| crystal | symmetry | system | functional | remark | calculated E$_g$ [eV] | measured |
|---|---|---|---|---|---|---|
| MgSbSe2I | C2/m | -1.6% uniaxial strain along [100] | r2SCAN+rVV10 | - | 1.49 | - |
| Mg2TeS | Cm | - | HSE | - | 2.80 | - |
| GaK$_2$O$_4$Y | P2/m, #10 | - | HSE | - | 4.18 | - |
| CuO$_6$Pb$_4$Zn | C2/m, #12 | - | AM05 | doubtful: the run may have ended in a false, metastable or unconverged electronic or spin state | 0.00 | - |
| Ag$_2$Bi$_2$Na$_3$Rb | Pm, #6 | - | LC-ωPBE | - | 4.43 | - |
| CsKO$_4$P$_2$ | C2, #5 | - | r2SCAN+D3(BJ) | - | 3.20 | - |
| Mg$_4$OSb$_2$ | I4/mmm, #139 | in the unit cell of Mg$_4$Bi$_2$O | r2SCANh | - | 0.87 | - |
| AlBaSrZn | R3m, #160 | - | vdW-DF3-opt2 | - | 0.00 | - |
| delafossite AgInO$_2$ | - | - | GW (G0W0 from r2SCAN) | - | 1.74 | optical gap 1.9 eV (optical onset) |
| CuS$_2$Y | P2/m, #10 | - | r2SCAN+D3(BJ) | - | 1.34 | - |
| NiSn2 | Fm-3m | - | SCAN | - | 0.00 | - |
| AuSeO3 | P-1 | - | BEEF-vdW | doubtful: it relaxed to a cell whose proportions differ from the given one's by over 8% | 0.57 | - |